Computed values

SeSn₃Te₂ (C2/m), -0.8% strain applied along the [010] axis
functional: r²SCAN
energy relative to the unstrained cell: 0.360 meV/atom
uniaxial stress, positive in tension: -0.444 GPa

MnCdGa4 (I4/mcm)
functional: GGA-PBE
volume: 18.5 Å³ per atom

Al₄As₂PSb (Pm)
functional: GGA-PBE
remark: doubtful
mean electron effective mass: 0.16 electron masses

cubic lanthanum gallium oxide, pressure: 4 GPa
functional: GGA-PBEsol
remark: without LO-TO splitting
highest zone-center phonon frequency: 684 cm⁻¹

cubic germanium(II) telluride
functional: HSE06@PBE
calculated band gap: 0.50 eV
experiment: GeTe (amorphous): optical gap = 0.5 eV (300 K, photon energy where absorption coefficient is 100 cm-1, optical absorption)

AlGa₂In₃Sb₆ (C222)
functional: r²SCAN
volume: 32.0 Å³ per atom

Cu3Co (Fm-3m), on the lattice of Cu3Al
functional: r²SCAN
density of states within about 0.2 eV of the Fermi level: 0.431 states/eV per atom
mean Fermi velocity: 7.744 10⁵ m/s
spin polarisation near the Fermi level: -31.47 %
largest spin moment on one atom: 1.962 μB

AlGaO₃ (R3c), under biaxial strain of +0.5% in the (0001) plane
functional: PET-MAD-S 1.6 (machine-learned potential)
energy relative to the unstrained cell: 0.778 meV/atom
mean in-plane stress, positive in tension: 2.685 GPa

B2 CoGa (Pm3̄m)
functional: GGA-PBE
volume: 12.0 Å³ per atom
experiment: volume = 11.98 Å³/atom (diffraction)

lithium manganese dioxide (P2/c), pressure: 4 GPa
functional: GGA-PBE
lattice constant a: 2.786 Å
lattice constant b: 5.683 Å
lattice constant c: 5.350 Å
density: 4.312 g/cm³
mean distance to the nearest neighbour: 1.940 Å
shortest distance from Li to its first shell of neighbours: 2.023 Å
experiment: LiMnO2 (orthorhombic, Pmmn) at ambient pressure: density = 4.2 g/cm³

GeSi₂ (P3̄m1)
functional: GGA-PBEsol
lowest optical phonon at the zone centre (negative if imaginary): 71.27 cm⁻¹

CuPdSn₂ (P3̄m1)
functional: GGA-PBEsol
density of states within about 0.4 eV of the Fermi level: 0.371 states/eV per atom

Ni₃Pd (Cmmm), +1% strain applied along the [001] axis
functional: GGA-PBE
longest distance from Ni to its first shell of neighbours: 2.646 Å
mean transverse strain: -0.323 %

digallium trisulfide (R3̄c), +3.6% biaxial strain parallel to (0001), zero out-of-plane strain
functional: GGA-PBE
remark: without LO-TO splitting
highest zone-center phonon frequency: 304 cm⁻¹
experiment: unstrained Ga2S3 (Cc): highest zone-centre phonon = 407 cm⁻¹ (powder, Raman scattering)

Al₂LuO₆Sc (P3̄m1)
functional: PET-OMat-S (machine-learned potential)
bulk modulus: 188 GPa

Cd₂PbTe₃ (P3m1)
functional: LAK
volume: 41.4 Å³ per atom